Calculated properties

FeSi-type ReSi was studied in PBEsol, where its volume per atom equals 13.5 Å^3/atom. Experiment gives it a volume of 13.61 Å³/atom (diffraction).
Within r2SCAN, tetragonal Sr5Bi3O [I4/mcm] is found to have a volume per atom of 33.7 Å^3/atom.
SrAuP [P63/mmc] was studied in HSE06, where its volume per atom equals 23.1 Å^3/atom.
hexagonal Hf2GeN [P63/mmc] was studied in r2SCAN, where its volume per atom equals 15.2 Å^3/atom.
Ti47In16Sb [Cm] was studied in r2SCAN, where its volume per atom equals 18.4 Å^3/atom.
triclinic Li24Nb7WO28 [P1] was studied in r2SCAN, where its volume per atom equals 9.8 Å^3/atom.
Within r2SCAN, BeThN [Cmcm] is found to have a volume per atom of 15.1 Å^3/atom.
2H-CdI2 [P-3m1] was studied in r²SCAN+rVV10, where its volume per atom equals 36.1 Å^3/atom. In the lab, CdI2 (P3m1) shows a volume of 35.47 Å³/atom (diffraction).
Ir32In15SiB32 [C2/m] was studied in r2SCAN, where its volume per atom equals 12.5 Å^3/atom.
tetragonal YIn2Pb [P4/mmm] was studied in r2SCAN, where its volume per atom equals 26.0 Å^3/atom.
Within r²SCAN+rVV10, monoclinic CaEuN2 [C2/m] is found to have a volume per atom of 17.2 Å^3/atom.
Within r2SCAN, monoclinic Li4Ti3Nb2V3O16 [Cm] is found to have a volume per atom of 10.4 Å^3/atom.
Within r2SCAN, orthorhombic Ca2In2O5 [Ima2] is found to have a volume per atom of 14.2 Å^3/atom.
Within HSE06, monoclinic Ca5Si2N6 [C2/c] is found to have a volume per atom of 14.2 Å^3/atom. Measurements on Ca5Si2N6 (C2/m) find a volume of 14.34 Å³/atom (293 K, diffraction).
Within r²SCAN+rVV10, triclinic CoCd15Sn16As24P8 [P1] is found to have a volume per atom of 27.0 Å^3/atom.
Cs2HfF6 [P-3m1] was studied in r²SCAN+rVV10, where its volume per atom equals 18.8 Å^3/atom. In the lab, it shows a volume of 19.65 Å³/atom (diffraction).
Within r²SCAN0, BaCa2O3 [P-3m1] is found to have a volume per atom of 15.9 Å^3/atom.
Within HSE06, trigonal Mg4Mo2O9 [P-3c1] is found to have a volume per atom of 10.4 Å^3/atom.
Within r2SCAN, tetragonal VNi12Ge3 [P4/mmm] is found to have a volume per atom of 11.0 Å^3/atom.
Within r²SCAN+rVV10, BaIr [R-3m] is found to have a volume per atom of 35.5 Å^3/atom.
Within r2SCAN, tetragonal Hf6Nb30C36F [P-4m2] (no spin) is found to have a volume per atom of 11.4 Å^3/atom.
Within r2SCAN, rhombohedral Sr2NiGa [R3m] is found to have a volume per atom of 31.9 Å^3/atom.
ilmenite-type MgSnO3 [R-3] was studied in r²SCAN+rVV10, where its volume per atom equals 11.2 Å^3/atom.
TiP-type ZrAs [P63/mmc] was studied in r²SCAN+rVV10, where its volume per atom equals 20.3 Å^3/atom. Experiment gives ZrAs (P63/mmc) a volume of 20.16 Å³/atom (diffraction).